Crystal, Symmetry, System, Method, Result, lab value
MgZn5Se2Te4, #156, -, PET-OMat-S (machine-learned potential), V/N 28.3 A^3/atom, -
Mn2HfMoO8, #65, -, PBEsol+SOC, magnetic moment 0.44 μB per atom, -
Mg6CdAl, #123, -, DFT-PBEsol, V/N 21.0 A^3/atom, -
TiVCSi, #164, -, DFT-PBEsol, V/N 11.8 A^3/atom, -
Co2PtFe4, #107, -, DFT-PBEsol, V/N 11.6 A^3/atom, -
digallium pentatelluride (Ga2Te5), #87, "+3% uniaxial strain along [100], other dimensions held", DSH, computed minimum vertical band gap 1.854 eV, "Ga2Te5 (I4/m): smallest direct gap 1.36 eV (film, optical absorption corrected for scattering)"
ScIrNiGa, P63mc, -, PET-OMat-S (machine-learned potential), arithmetic mean of the Voigt and Reuss shear moduli 45.53 GPa; E_VRH 122.8 GPa; c11 205.2 GPa; c12 110.2 GPa; c13 98.26 GPa; c33 189.2 GPa, -
Mn2As2O7, C2/m, spins alternating (100) planes, optPBE-vdW, magnetic moment 0.00 μB per atom, -
CsZnAlP2, C2/m, -, HSEsol, computed minimum vertical band gap 2.129 eV, -
MoV3S4Se4, #156, -, rev-vdW-DF2, mass per unit volume 5.187 g cm⁻³; average nearest-neighbor distance ⟨d_NN⟩ 2.420 angstrom; unit-cell parameter a 3.244 angstrom; unit-cell parameter c 24.34 angstrom; V-site bond length averaged over the 6 nearest neighbours 2.431 angstrom, -
HfZrNb2Ga2, #129, -, DFT-PBEsol, reflectivity at 589 nm 51.26 %; 589 nm refractive index 3.125; optical extinction coefficient at a wavelength of 589 nm 2.938; 193 nm refractive index 1.928; optical extinction coefficient at a wavelength of 193 nm 2.173, -
HgCdTe2, P63mc, -, Stillinger-Weber (force field), V/N 33.8 A^3/atom, -